First-principles data

crystal & symmetry & lab value & theory & remark & result \\
\hline
Y23ScFeSi7 & P1 & - & r²SCAN & - & largest local moment 2.39 μ_B; magnetic polarization J 0.10 T; absolute value of the spin polarization at E_F 23 %; FM stabilisation energy against the most favourable competing order 44 meV per magnetic atom \\
FeMoO4 & P2/c, no. 13 & - & r2SCAN+U & - & largest local moment 3.42 μ_B; magnetic polarization J 0.00 T \\
FeCo2Si3 & P212121 & - & r²SCAN & - & largest local moment 0.81 μ_B; magnetic polarization J 0.00 T; absolute value of the spin polarization at E_F 0.00 %; FM stabilisation energy against the most favourable competing order -12 meV per magnetic atom \\
Ti5S2 & I4/mmm, no. 139 & - & r2SCAN+rVV10 & - & largest local moment 1.16 μ_B; magnetic polarization J 0.00 T; absolute value of the spin polarization at E_F 0.00 %; FM stabilisation energy against the most favourable competing order -43 meV per magnetic atom \\
Fe9O10 & P-1, no. 2 & Fe0.9O (alloy, Fm-3m): saturation magnetisation = 0.276 T (low temperature, anomalous ferromagnetic-like off-stoichiometric sputtered film, antiferromagnetic in bulk, SQUID magnetometry) & r2SCAN+U & - & largest local moment 3.93 μ_B; magnetic polarization J 0.35 T; FM stabilisation energy against the most favourable competing order -45 meV per magnetic atom \\
K7Na8MoC16 & Pm, no. 6 & - & r²SCAN & the magnetic order is undecided & largest local moment 0.46 μ_B; magnetic polarization J 0.02 T; FM stabilisation energy against the most favourable competing order -1 meV per magnetic atom \\
GdBi4CrGe6Te15 & P3 & - & r2SCAN+rVV10 & the magnetic order is undecided & largest local moment 7.04 μ_B; magnetic polarization J 0.14 T; FM stabilisation energy against the most favourable competing order 0.0 meV per magnetic atom \\
Fe14CoAl & Cmmm, no. 65 & - & r²SCAN & - & largest local moment 2.83 μ_B; magnetic polarization J 2.37 T; absolute value of the spin polarization at E_F 37 %; FM stabilisation energy against the most favourable competing order 95 meV per magnetic atom \\
ThNi & Cmcm, no. 63 & - & r²SCAN & the magnetic order is undecided & largest local moment 0.04 μ_B; magnetic polarization J 0.03 T; absolute value of the spin polarization at E_F 17 %; FM stabilisation energy against the most favourable competing order 1 meV per magnetic atom \\
GdFe15InSi15O48 & P1, no. 1 & - & r2SCAN+U & - & largest local moment 6.85 μ_B; magnetic polarization J 0.35 T; FM stabilisation energy against the most favourable competing order -4 meV per magnetic atom \\
Mn4Sb2O9 & P-3c1, no. 165 & - & r2SCAN+U & - & largest local moment 4.22 μ_B; magnetic polarization J 0.00 T; FM stabilisation energy against the most favourable competing order -33 meV per magnetic atom \\
Cr3O5 & Cmcm, no. 63 & - & r2SCAN+rVV10 & - & largest local moment 2.20 μ_B; magnetic polarization J 1.10 T; absolute value of the spin polarization at E_F 100 %; FM stabilisation energy against the most favourable competing order 12 meV per magnetic atom \\
Fe2Ni3Al & P4/mmm, no. 123 & - & r²SCAN & - & largest local moment 3.02 μ_B; magnetic polarization J 0.00 T; absolute value of the spin polarization at E_F 0.00 %; FM stabilisation energy against the most favourable competing order -6 meV per magnetic atom \\
Ca3Mg21Mn4O32 & Cmmm, no. 65 & - & r2SCAN+U & - & largest local moment 2.66 μ_B; magnetic polarization J 0.00 T; FM stabilisation energy against the most favourable competing order -2 meV per magnetic atom \\
NiIr2Pt6 & Immm, no. 71 & - & r²SCAN & - & largest local moment 1.13 μ_B; magnetic polarization J 0.28 T; absolute value of the spin polarization at E_F 24 %; FM stabilisation energy against the most favourable competing order 8 meV per magnetic atom \\
Ti2FeCo3GaGe & R3m, no. 160 & - & r²SCAN & - & largest local moment 1.40 μ_B; magnetic polarization J 0.00 T; absolute value of the spin polarization at E_F 0.00 % \\
CuV2O6 & P-1, no. 2 & ordered moment = 0.72 μB (for Cu, assuming one of two possible magnetic structures, extrapolated to 0 K, by neutron diffraction, on a powder) & HSE & the magnetic order is undecided & largest local moment 0.76 μ_B; magnetic polarization J 0.10 T \\
KFeO2 & C2/c & KFeO2 (Pbca): ordered moment = 3.91 μB (for Fe) & r2SCAN+U & - & largest local moment 3.67 μ_B; magnetic polarization J 0.00 T; FM stabilisation energy against the most favourable competing order -109 meV per magnetic atom \\
B-type Gd2O3 & - & - & r²SCAN & - & largest local moment 6.85 μ_B; magnetic polarization J 0.00 T; FM stabilisation energy against the most favourable competing order -5 meV per magnetic atom \\
hexagonal Co2Ge & P63/mmc, no. 194 & - & r²SCAN & - & largest local moment 1.57 μ_B; magnetic polarization J 0.00 T; absolute value of the spin polarization at E_F 0.00 %; FM stabilisation energy against the most favourable competing order -34 meV per magnetic atom \\
BaAg7FeV7F48 & Cm, no. 8 & - & r²SCAN & the magnetic order is undecided & largest local moment 3.45 μ_B; magnetic polarization J 0.05 T; FM stabilisation energy against the most favourable competing order 0.0 meV per magnetic atom \\
Co2TaSbO6 & P21, no. 4 & - & r2SCAN+U+rVV10 & - & largest local moment 2.61 μ_B; magnetic polarization J 0.00 T; FM stabilisation energy against the most favourable competing order -2 meV per magnetic atom \\
NbMoN3 & Cmcm & - & r²SCAN & the magnetic order is undecided & largest local moment 0.12 μ_B; magnetic polarization J 0.04 T; absolute value of the spin polarization at E_F 11 %; FM stabilisation energy against the most favourable competing order 2 meV per magnetic atom \\
In2Nb5N6 & P-6m2 & - & r²SCAN & - & largest local moment 0.23 μ_B; magnetic polarization J 0.00 T; absolute value of the spin polarization at E_F 0.00 %; FM stabilisation energy against the most favourable competing order -5 meV per magnetic atom \\
Fe3Ga2 & P4/mmm, no. 123 & - & r²SCAN & - & largest local moment 2.69 μ_B; magnetic polarization J 0.00 T; absolute value of the spin polarization at E_F 0.00 %; FM stabilisation energy against the most favourable competing order -55 meV per magnetic atom \\
ScTi3S6 & P-1, no. 2 & - & r²SCAN & - & largest local moment 0.64 μ_B; magnetic polarization J 0.00 T; absolute value of the spin polarization at E_F 0.00 %; FM stabilisation energy against the most favourable competing order -16 meV per magnetic atom \\
BaMn4FeGe2Sb & P4/mmm, no. 123 & - & r²SCAN & the magnetic order is undecided & largest local moment 3.65 μ_B; magnetic polarization J 0.00 T; absolute value of the spin polarization at E_F 0.00 %; FM stabilisation energy against the most favourable competing order -2 meV per magnetic atom \\
MgSc8In22TcS48 & R3 & - & r²SCAN & the magnetic order is undecided & largest local moment 1.98 μ_B; magnetic polarization J 0.02 T; FM stabilisation energy against the most favourable competing order 0.0 meV per magnetic atom \\
Ag6VCl8 & Fm-3m & - & r2SCAN+rVV10 & the magnetic order is undecided & largest local moment 2.49 μ_B; magnetic polarization J 0.00 T; FM stabilisation energy against the most favourable competing order 0.0 meV per magnetic atom \\
CaNb2O4 & Cmcm, no. 63 & - & r²SCAN & the magnetic order is undecided & largest local moment 0.06 μ_B; magnetic polarization J 0.04 T; absolute value of the spin polarization at E_F 29 %; FM stabilisation energy against the most favourable competing order 1 meV per magnetic atom \\
VW4MnZn6Al12 & Pm, no. 6 & - & vdW-DF-cx & - & largest local moment 1.97 μ_B; magnetic polarization J 0.00 T; absolute value of the spin polarization at E_F 0.00 %; FM stabilisation energy against the most favourable competing order -36 meV per magnetic atom \\
Co3CuAl4 & Im-3m, no. 229 & - & r²SCAN & the magnetic order is undecided & largest local moment 0.79 μ_B; magnetic polarization J 0.25 T; absolute value of the spin polarization at E_F 16 %; FM stabilisation energy against the most favourable competing order 0.0 meV per magnetic atom \\